Calculated properties

r2SCAN+SOC predicts that NbFeIr2 (space group P4/mmm) has a magnetic moment of 0.51 μB per atom. PBEsol gives C1 Ge2 Mo1 W1 Y2 (space group Cm, monoclinic) (+3% uniaxial strain along [001]) an energy relative to the unstrained cell of 6.771 meV/atom and a uniaxial stress, positive in tension of 4.298 GPa. r2SCAN gives Pd1 Si2 Zr2 (space group Immm, orthorhombic) a lattice constant a of 3.810 Å, a lattice constant b of 5.407 Å, a lattice constant c of 8.248 Å, a density of 6.743 g/cm³, a mean distance to the nearest neighbour of 2.557 Å and a shortest distance from Pd to its first shell of neighbours of 2.436 Å. GLLB-SC gives Cd3 Mg5 S4 Se4 (space group P3m1, trigonal) a computed band gap of 2.68 eV. PET-MAD-S 1.6+D3(BJ) (machine-learned potential) predicts that Ag1 Cu1 Ga2 Se1 Te3 (space group Pc, monoclinic) has a transverse speed of sound in a polycrystal of 1.757 km/s and an elastic Debye temperature of 195.2 K. r2SCAN predicts that C13H11Br2N2Sb (space group Cm, monoclinic) (+1% biaxial strain in the (001) plane) (remark: doubtful: the cell may not be fully relaxed) has a strain normal to the (001) plane of -1.216 %. PBEsol predicts that Mn1 Rb1 Sb1 (space group P4/nmm, tetragonal) (remark: not the ground state) has a density of states within about 0.2 eV of the Fermi level of 0.712 states/eV per atom, a spin polarisation near the Fermi level of -18.78 %, a largest spin moment on one atom of 3.764 μB, a magnetocrystalline anisotropy per volume (positive for an easy axis) of 0.321 MJ/m³ and an orbital moment of the most magnetic element of 0.052 μB. In experiments on it, the ordered moment is 4.22 μB (for Mn, at 9.9 K, by neutron diffraction). r2SCAN predicts that Ag4 Au2 Mn2 Pd3 (space group C2/m, monoclinic) (spins alternating (001) planes) has a magnetic moment of 0.00 μB per atom. r2SCAN gives Mg1 S6 Se1 Zn6 (space group R3m, rhombohedral) (at 0.5 GPa) a hole mass (harmonic mean over directions) of 0.470 m_e. PBEsol+DMFT gives Co1 Mn2 Pd3 Pt2 (space group Amm2, orthorhombic) (at 5 GPa) a largest lasting moment of a d shell in the paramagnet of 3.819 μB and a largest instantaneous moment of a d shell of 3.938 μB. PBEsol gives Cr1 N2 W1 (space group Cm, monoclinic) (-2.25% biaxial strain in the (001) plane) a magnetic moment of 0.00 μB per atom. r2SCAN predicts that Hf1 Pd4 Pt2 Zr1 (space group P4/mmm, tetragonal) has a reflectance at 589 nm of 62.15 %, a refractive index at 589 nm of 6.244, an extinction coefficient at 589 nm of 3.677, a refractive index at 193 nm of 1.139 and an extinction coefficient at 193 nm of 2.196.